Computed values

Calculations on hexagonal BiTeCl (No. 186) with HSEsol yield a calculated smallest direct gap of 1.772 eV. When it is measured, the band gap is 0.7 eV (polar hexagonal layered, optical spectroscopy).

Calculations on SiO2 (P6222) (-2.25% uniaxial strain along [0001], other dimensions held) with DFT-LDA yield a calculated smallest direct gap of 6.141 eV. In experiments on unstrained SiO2 (P42/mnm), the optical gap is 8.75 eV (single crystal, 290 K, optical absorption threshold).